DFT results

DFT (PBE) gives CrFeBSb (space group Pmn21) a net spin moment of 0.92 Bohr magnetons per atom.

CHGNet 0.3.0 (machine-learned potential) gives ZrO2 (space group Pca21) (-0.5% biaxial strain in the (001) plane) an average volume per atom of 11.7 Å³ per atom. Experiment gives unstrained ZrO2 (Pca21) a volume of 11.28 Å³/atom (diffraction).

DFT (PBE) gives Tm6Hf3V4Pt (space group P63/mmc) a lattice constant a of 8.960 Å and a c-axis length of 9.109 Å.

hybrid DFT (HSE06) gives C (space group Fd-3m) a calculated bandgap of 5.28 eV. When C (Fd-3m) is measured, the band gap is 5.3 eV (diamond, 0 K).

DFT (PBEsol) gives Pb$_{2}$ZrNbO$_{6}$ (space group P4mm, No. 99) an average DOS within approximately ±0.2 eV of the Fermi level of 0.276 states/eV per atom.

DFT (PBE) predicts that SmV$_{2}$Fe$_{10}$ (space group Immm, No. 71) has an average volume per atom of 13.0 Å³ per atom.

DFT (r2SCAN) gives zinc-blende GaP (space group F-43m) (remark: without LO-TO splitting) a highest phonon wavenumber at q = 0 (without LO–TO splitting) of 368 cm-1. When it is measured, the highest zone-centre phonon is 367.3 cm⁻¹ (zinc blende, 300 K, Raman scattering).

DFT (PBEsol) predicts that a nanosheet of W$_{2}$S$_{3}$Se (+1% in-plane uniaxial strain perpendicular to the shortest lattice vector) has a lattice constant a of 3.170 Å, a b-axis lattice constant of 5.551 Å, a mean nearest-neighbour distance of 2.420 Å, a height difference Δz between the highest and lowest atoms of 3.280 Å, a shortest S–X distance (X in the first shell) of 2.398 Å and a longest S bond length in the first coordination shell of 2.410 Å.

WC gives K$_{2}$TaNbO$_{6}$ (space group Fm$\bar{3}$m, No. 225) a formation energy from the elements of -2.79 eV per atom.

DFT (PBEsol) predicts that Ti3VO8 (space group Cm) (+2% biaxial strain in the (001) plane) has a net spin moment of 0.08 Bohr magnetons per atom.

DFT (PBE) gives Ni$_{8}$GeSi$_{7}$ (space group Pm, No. 6) (ε = +3.6% along [001], all other strain components zero) a mean nearest-neighbour distance of 2.315 Å, a shortest Ge–X distance (X in the first shell) of 2.373 Å and a longest Ge bond length in the first coordination shell of 2.748 Å.

DFT (PBEsol) gives 10H-SiC (space group P3m1, No. 156) (-2% uniaxial strain parallel to [0001]) an average volume per atom of 10.2 Å³ per atom. As measured, unstrained SiC (P3m1) has a volume of 10.34 Å³/atom (diffraction).

PBE+U predicts that ScAgCoF6 (space group P321) has an average volume per atom of 14.1 Å³ per atom.

DFT (r2SCAN) predicts that Cr$_{2}$Mn$_{2}$Sb$_{2}$O$_{9}$ (space group P$\bar{3}$c1, No. 165) has a net spin moment of 0.94 Bohr magnetons per atom.

PET-OMAD-S (machine-learned potential) predicts that ZrTa$_{3}$Nb$_{4}$N$_{8}$ (space group P3m1, No. 156) (remark: without LO-TO splitting) has a highest phonon wavenumber at q = 0 (without LO–TO splitting) of 659 cm-1.

r²SCAN0 gives Li$_{3}$LaBi$_{2}$ (space group P$\bar{3}$m1, No. 164) ((0001)-plane biaxial strain: -2%) a calculated bandgap of 1.04 eV.

MACE-MPA-0 (machine-learned potential) gives Mn$_{2}$Fe$_{4}$CdGe (space group R$\bar{3}$m, No. 166) a polycrystalline shear modulus in the Voigt-Reuss-Hill approximation of 39.16 GPa, an isotropic Young's modulus in the Voigt–Reuss–Hill (VRH) scheme of 107.2 GPa, an elastic modulus C$_{11}$ of 246.9 GPa, an elastic modulus C$_{12}$ of 95.07 GPa, an elastic modulus C$_{13}$ of 82.28 GPa and an elastic modulus C$_{33}$ of 211.7 GPa.

DFT-LDA gives Pd$_{3}$Fe (space group Pm$\bar{3}$m, No. 221) (using the Co$_{3}$Fe cell parameters) an average DOS within approximately ±0.2 eV of the Fermi level of 1.080 states/eV per atom, an average v$_{F}$ of 3.031 10⁵ m/s, a spin polarization near E$_{F}$ of -47.97 % and a maximum local spin moment of 2.764 μB. Experiment gives unstrained Pd3Fe (AuCu3 type, Pm-3m) an ordered moment of 2.73 μB (for Fe, literature value, atomic order possibly incomplete).

DFT (PBE) gives HfTaNb$_{2}$C$_{4}$ (space group P$\bar{6}$m2, No. 187) (-1.5% uniaxial strain parallel to [0001]) an avg. transverse strain ε$_{T}$ of 0.280 %.

MACE-MPA-0 (machine-learned potential) predicts that MgHg$_{2}$O$_{3}$ (space group Cmc2$_{1}$, No. 36) has a polycrystalline shear modulus in the Voigt-Reuss-Hill approximation of 21.07 GPa, an isotropic Young's modulus in the Voigt–Reuss–Hill (VRH) scheme of 58.70 GPa, a ν (Hill average) of 0.393, a v$_{L}$ (polycrystal) of 3.833 km/s, a polycrystalline shear wave velocity of 1.610 km/s and a Debye temperature from elastic constants of 214.6 K.

HSE06@PBE predicts that α-LiFeO2-type LiInO$_{2}$ ((001)-plane biaxial strain: +1.2%) has a calculated bandgap of 3.10 eV. Experimentally, unstrained LiInO2 (tetragonal, I41/amd) has a band gap of 4.0 eV (powder, UV-vis diffuse reflectance).

DFT (PBE) predicts that MoVC (space group P3m1, No. 156) has a formation energy from the elements of -0.35 eV per atom.

MACE-MPA-0 (machine-learned potential) predicts that TiSSe (space group P-3m1) (remark: doubtful: it includes the strain energy of another functional's geometry) has a formation energy from the elements of -1.07 eV per atom.

DFT (PBEsol) predicts that Y$_{2}$ScInN$_{4}$ (space group Cm, No. 8) ((001)-plane biaxial strain: +1%) (remark: doubtful) has an average electronic part of the relative permittivity of 9.597 and a directionally averaged long-wavelength refractive index of 3.098.

r²SCAN+D3(BJ)-ATM gives AlNbO$_{4}$ (space group Pbcn, No. 60) an average volume per atom of 10.0 Å³ per atom.

SevenNet-l3i5 (machine-learned potential) predicts that NiWO4 (space group P2/c) (+1% uniaxial strain along [100]) (remark: not the ground state) has an average volume per atom of 11.3 Å³ per atom. In experiments on unstrained NiWO4 (P2/c), the volume is 10.65 Å³/atom (diffraction).

DFT (r2SCAN) gives SnSiO4 (space group I41md) (+1.2% biaxial strain in the (001) plane) a strain component in the direction normal to (001) of -0.605 %.

WC predicts that Ge$_{2}$Bi$_{2}$SeTe$_{4}$ (space group Cm, No. 8) (remark: doubtful: the gap is so narrow that the bands may be inverted) has a m$_{h}$* (harmonic average over directions) of 0.103 m_e.

DFT (r2SCAN) gives CuGaS$_{2}$ (space group R$\bar{3}$m, No. 166) ((0001)-plane biaxial strain: +3%) a strain component in the direction normal to (0001) of -2.249 %.

WC gives Si$_{2}$GeSn (space group P3m1, No. 156) (remark: without LO-TO splitting) a highest phonon wavenumber at q = 0 (without LO–TO splitting) of 436 cm-1.

DFT (r2SCAN) gives VWSi$_{4}$ (space group Cmmm, No. 65) (-0.5% uniaxial strain parallel to [100]) a longest V bond length in the first coordination shell of 2.588 Å and an avg. transverse strain ε$_{T}$ of 0.059 %.

DFT (PBE) gives Nb$_{3}$CN$_{2}$ (space group P$\bar{3}$m1, No. 164) ((0001)-plane biaxial strain: -1.2%) a calculated bandgap of 0.00 eV.